| Formula | Symmetry | System | Theory | Remark | Heat of formation [eV per atom] | measured |
|---|---|---|---|---|---|---|
| monoclinic Pd$_2$NiIr$_5$Si$_8$ | Cm | - | GGA-PBEsol | - | -0.73 | - |
| tetragonal PtCdSb$_3$ | I4mm | two-dimensional (2D) nanosheet, 1-layer slab | GGA-PBE | doubtful: it includes the strain energy of another functional's geometry | 0.09 | - |
| trigonal MnFeTe$_2$ | P$\bar{3}$m1 | - | GGA-PBEsol | - | -0.04 | - |
| trigonal Li$_6$Ta$_2$NbO$_6$ | P$\bar{3}$1m | - | GGA-PBE | doubtful: it includes the strain energy of another functional's geometry | -1.67 | - |
| NaCl-type tin arsenide | - | - | PBEsol+D3(BJ) | doubtful: it includes the strain energy of another functional's geometry | -0.14 | - |
| Fe2RuCo3Ni6 | Cm | - | MACE-MPA-0 (machine-learned potential) | - | 0.05 | - |
| cubic TiCoBi | F$\bar{4}$3m | - | LDA | doubtful: it includes the strain energy of another functional's geometry | -0.42 | - |
| monoclinic ordered W$_{0.5}$Mo$_{0.5}$Se$_2$ | C2/m | two-dimensional (2D) nanosheet, 1-layer slab | MACE-MPA-0+D3(BJ) (machine-learned potential) | - | -0.56 | - |
| indium phosphide | - | - | GGA-PBEsol | - | -0.21 | formation enthalpy = -70.2 kJ/mol (give or take 0.023, from red phosphorus, at 298 K, by solution calorimetry in liquid tin) |
| cubic Li$_2$ZnGe | F$\bar{4}$3m | - | PET-MAD-S 1.6 (machine-learned potential) | - | -0.37 | - |
| monoclinic NbW$_3$SeS$_3$Te$_4$ | Pm | - | PBE+D3(BJ) | - | -0.49 | - |
| monoclinic Sn$_2$PbGe$_8$Si$_3$ | Cm | - | AM05 | doubtful: it includes the strain energy of another functional's geometry | 0.11 | - |
| Ba3Zn2As4 | C2/m | - | GGA-PBE | - | -0.86 | - |
| monoclinic MnP$_2$SnS$_6$ | C2 | - | rev-vdW-DF2 | - | -0.44 | - |
| hexagonal silica | P6$_2$22 | - | r²SCAN | doubtful: it includes the strain energy of another functional's geometry | -3.05 | SiO2 (α quartz, P3121): formation enthalpy = -910 kJ/mol (298 K) |
| RuTeSe | P213 | - | PET-OMat-S (machine-learned potential) | - | -0.36 | - |
| BaCuO3 | P63/mmc | - | GGA-PBEsol | - | -1.36 | - |
| Al$_5$In$_3$Ga$_4$Te$_2$Se$_{10}$ | - | two-dimensional (2D) nanosheet | PET-OMat-S (machine-learned potential) | - | -0.57 | - |
| Mn2Fe3Co3 | R-3m | - | GGA-PBEsol | - | 0.05 | - |
| hexagonal ordered MnSb$_{0.75}$As$_{0.25}$ | P$\bar{6}$m2 | - | PW91 | doubtful: it includes the strain energy of another functional's geometry | -0.04 | - |
| tetragonal WMoN | I4$_1$md | - | LDA | doubtful: it includes the strain energy of another functional's geometry | -0.49 | - |
| trigonal Ga$_2$Al$_2$N$_3$P | P3m1 | - | GGA-PBE | - | -0.65 | - |
| rhombohedral ScInAl$_2$O$_6$ | R3 | - | GGA-PBEsol | - | -2.82 | - |
| BiSb$_3$Se$_4$Te$_2$ | - | two-dimensional (2D) nanosheet | PET-MAD-S 1.6 (machine-learned potential) | - | -0.22 | - |
| monoclinic ordered Cd$_{0.25}$Zn$_{0.75}$O | Cm | - | GGA-PBE | - | -1.29 | - |
| hexagonal WSeTe | P6$_3$mc | two-dimensional (2D) nanosheet, 1-layer slab | LDA | doubtful: it includes the strain energy of another functional's geometry | -0.23 | - |
| monoclinic ordered TiGe$_{0.5}$Si$_{1.5}$ | C2 | - | r²SCAN | doubtful: it includes the strain energy of another functional's geometry | -0.48 | - |
| orthorhombic In$_4$AsN$_2$Sb | Pmm2 | - | PET-MAD-S 1.6 (machine-learned potential) | - | 0.05 | - |
| alpha-nickel(II) sulfide | P6$_3$/mmc | - | GGA-PBE | - | -0.28 | formation enthalpy = -92.8 kJ/mol, or -0.481 eV/atom (NiAs type, 298 K) |
| rhombohedral ordered LiTa$_{0.5}$Nb$_{0.5}$O$_3$ | R$\bar{3}$ | - | GGA-PBE | doubtful: it includes the strain energy of another functional's geometry | -2.65 | - |
| Sn2Sc2Te5 | Cm | - | PW91 | doubtful: it includes the strain energy of another functional's geometry | -0.76 | - |
| trigonal ordered Ga$_{0.5}$Al$_{0.5}$Te | P3m1 | - | PBE+D3(BJ) | - | -0.30 | - |